{"formula": "tetragonal Ag₃PS₄", "sg": "I-42m, no. 121", "xc": "HSE06", "computed band gap [eV]": 2.15, "experiment": "Ag3PS4 (Pmn21): optical gap = 2.43 eV (at room temperature, by diffuse reflectance)"}
{"formula": "InTi₂C MAX phase", "case": "biaxial ε∥ = +3.6%, (10-10) plane", "xc": "PET-OMat-S (machine-learned potential)", "energy relative to the unstrained cell [meV/atom]": 30.11, "mean in-plane stress, positive in tension [GPa]": 8.345}
{"formula": "orthorhombic Al₂LiTi₃", "sg": "Cmmm, no. 65", "xc": "PET-OMAD-S (machine-learned potential)", "energy of formation [eV/atom]": -0.14}
{"formula": "Li2CdThTe4", "sg": "P2/m", "xc": "PBEsol", "energy of formation [eV/atom]": -0.86}